antiferroelectric orthorhombic NaNbO3 (Pbcm): theory against experiment

### Volume
| source | value | notes |
|---|---|---|
| lab | 11.92 Å³/atom | diffraction |
| lab | 11.88 Å³/atom | diffraction |
| lab | 11.88 Å³/atom | diffraction |
| PBE | 12.26 Å³/atom | calculated |
| r²SCAN+D4 | 11.78 Å³/atom | calculated |
| MS2 | 11.84 Å³/atom | calculated |
| r²SCAN+D3 | 11.71 Å³/atom | calculated |
| optB86b-vdW | 11.93 Å³/atom | calculated |
| rVV10 | 12.18 Å³/atom | calculated |
| PBE+D3 | 11.91 Å³/atom | calculated |
| HSE06 | 11.84 Å³/atom | calculated |
| r2SCAN | 11.86 Å³/atom | calculated |
| PBEsol | 11.83 Å³/atom | calculated |
| BLYP | 12.57 Å³/atom | calculated |
| LDA | 11.4 Å³/atom | calculated |
| RPBE | 12.75 Å³/atom | calculated |
| PBE0 | 11.84 Å³/atom | calculated |

### Bulk modulus
| source | value | notes |
|---|---|---|
| lab | 157.5 GPa | 298 K |
| r2SCAN | 119 GPa | calculated |

### Band gap
| source | value | notes |
|---|---|---|
| lab | 3.28 eV | approximate |
| DD-r²SCANH with spin-orbit coupling | 4.53 eV | calculated |
| PBEsol | 2.33 eV | calculated |
| r²SCAN0, on the r²SCAN structure | 4.94 eV | calculated |
| LAK, on the r²SCAN structure | 3.05 eV | calculated |
| rev-vdW-DF2 | 2.18 eV | calculated |
| HSE06+D3 | 3.95 eV | calculated |
| LDA | 2.39 eV | calculated |
| revPBE | 2.52 eV | calculated |
| HSE06, on the r²SCAN structure | 3.85 eV | calculated |
| HSEsol | 3.81 eV | calculated |
| PBE0, on the r²SCAN structure | 4.62 eV | calculated |
| r2SCAN | 2.91 eV | calculated |
| PBE0 | 4.67 eV | calculated |
| PBE | 2.43 eV | calculated |

### Density
| source | value | notes |
|---|---|---|
| lab | 4.55 g/cm³ | orthorhombic |
| r2SCAN | 4.59 g/cm³ | calculated |
| HSE06+D3 | 4.75 g/cm³ | calculated |

### Formation energy
| source | value | notes |
|---|---|---|
| lab | -1287 kJ/mol, or -2.668 eV/atom | formation enthalpy, orthorhombic, 298 K |
| lab | -1299 kJ/mol, or -2.692 eV/atom | formation enthalpy, orthorhombic perovskite, powder, 298 K, oxide melt solution calorimetry with thermochemical cycle |
| lab | -1315.9 kJ/mol, or -2.7277 eV/atom | formation enthalpy, 298 K |
| rev-vdW-DF2 | -2.651 eV/atom | calculated |
| LDA | -2.809 eV/atom | calculated |
| PBE | -2.506 eV/atom | calculated |
| PBEsol | -2.564 eV/atom | calculated |
| r²SCAN+D3 | -2.765 eV/atom | calculated |
| BEEF-vdW | -2.513 eV/atom | calculated |
| PBE0 | -2.605 eV/atom | calculated |
| rVV10 | -2.711 eV/atom | calculated |
| r2SCAN | -2.74 eV/atom | calculated |
| HSE06 | -2.588 eV/atom | calculated |
| BLYP | -2.661 eV/atom | calculated |
| optB86b-vdW | -2.673 eV/atom | calculated |
| RPBE | -2.36 eV/atom | calculated |
| r²SCAN+D4 | -2.778 eV/atom | calculated |

### Direct gap
| source | value | notes |
|---|---|---|
| lab | 4.45 eV | smallest direct gap, 295 K, spectroscopic ellipsometry |
| PBE0 | 4.67 eV | calculated |
| r2SCAN | 2.91 eV | calculated |
| HSEsol | 3.81 eV | calculated |
| PBEsol | 2.33 eV | calculated |
| LAK | 3.28 eV | calculated |
| G₀W₀@r²SCAN, on the r²SCAN structure | 4.19 eV | calculated |
| HSE06+D3 | 3.95 eV | calculated |
| LDA | 2.41 eV | calculated |
| AM05 | 2.35 eV | calculated |
| HSE06 | 3.87 eV | calculated |
| rVV10 | 2.40 eV | calculated |
| TASK, on the r²SCAN structure | 3.37 eV | calculated |
| PBE+D3 | 2.49 eV | calculated |
| PBE | 2.43 eV | calculated |